According to HSE06, Cu2SiSe3 (P21/c) has a calculated smallest direct gap of 2.105 eV. At the HSE06+D3(BJ) level, C10H5ClO3 (P-1) (under an applied pressure of 4 GPa) shows a calculated band gap of 3.66 eV. According to PBEsol, FePtPd3Ir3 intermetallic (Pmm2) (120° magnetic spiral) has a mean distance to the nearest neighbour of 2.670 Å. According to PBEsol, Au5In2Sn2 intermetallic (P-3m1) has a lattice constant a of 4.304 Å, a density of 12.54 g/cm³, a mean distance to the nearest neighbour of 2.807 Å, a shortest distance from Au to its first shell of neighbours of 2.749 Å and a longest distance from Au to its first shell of neighbours of 2.865 Å. At the HSE06 level, orthorhombic MgSiN2 (Pna21) (under an applied pressure of 4 GPa) shows a lattice constant a of 5.225 Å, a lattice constant b of 6.409 Å, a lattice constant c of 4.940 Å, a density of 3.228 g/cm³, a mean distance to the nearest neighbour of 1.809 Å and a shortest distance from Mg to its first shell of neighbours of 2.049 Å. In experiments on MgSiN2 (Pna21), a = 5.271, b = 6.469, c = 4.984 Å (10 K, time-of-flight neutron powder diffraction, on the paper's own axes). In experiments on MgSiN2 (Pna21) at ambient pressure, the density is 3.12 g/cm³ (X-ray density, X-ray powder diffraction). According to PBEsol, K2HfClBr5 (I4mm) has a calculated band gap of 3.04 eV. According to PBEsol, ZrAlFe3Co intermetallic (R3m) (remark: not the ground state) has a density of states within about 0.4 eV of the Fermi level of 1.093 states/eV per atom and a largest spin moment on one atom of 1.449 μB. According to PBEsol, UAsTe (P4/nmm) ((001) plane strained biaxially by +4.5%) has a volume of 24.8 Å³/atom. Experiment gives unstrained UAsTe (P4/nmm) a volume of 25.36 Å³/atom (diffraction).